Computed values

trigonal ordered In0.5Ga0.5P (#156)
functional: PBEsol
remark: without LO-TO splitting
highest Γ-point phonon frequency: 353 cm⁻¹
measured: In0.5Ga0.5P (alloy, F-43m): highest zone-centre phonon 372 cm⁻¹ (infrared transmission)

tetragonal C2 Cr1 Ta1 (#123)
functional: PET-OMat-S (machine-learned potential)
remark: without LO-TO splitting
highest Γ-point phonon frequency: 643 cm⁻¹